Simulation summary

Compound, Space group, System, Functional, Remark, Result, experiment
Zr₂HfN₃, C2/m, -, WC, -, average volume per atom 11.8 A^3/atom, -
L12 Ga₃Sc, Pm3̄m, -, DFT (PBE), -, average volume per atom 17.6 A^3/atom, volume = 17.17 Å³/atom (diffraction)
Te, Pm3̄m, -, DFT (r2SCAN), -, average volume per atom 32.2 A^3/atom, Te (P3121): volume = 33.99 Å³/atom (diffraction)
TiSnTe4, P2/m, +2% uniaxial strain along [010], PBE+D3(BJ), -, length of lattice vector a 6.132 angstrom; b 3.906 angstrom; c-axis length 7.247 angstrom; ρ_calc 6.482 g/cm^3; avg. NN distance rNN 2.796 angstrom; min. Ti–1NN distance 2.745 angstrom, -
matlockite-type SrFCl, P4/nmm, -, DFT (PBEsol), without LO-TO splitting, ω_max(Γ) 311 cm^-1, -
AlInCu₂O₄, C2/m, under biaxial strain of +0.5% in the (001) plane, hybrid DFT (HSE06), -, computed band gap Eg 2.32 eV, -
HfTiO4, Pmc21, -, hybrid DFT (HSE06), -, computed direct band gap 4.690 eV, -
HfVSe4, P-3m1, -2% biaxial strain in the (0001) plane, PBE+D3(BJ), -, DOS within ~0.4 eV of EF 0.461 states/eV per atom; spin polarization ratio near the Fermi energy 45.54 %; largest single-site spin moment (m_max) 1.129 μB; total energy per atom referenced to zero strain 6.862 meV per atom; avg. in-plane stress (+ = tension) -2.493 GPa, -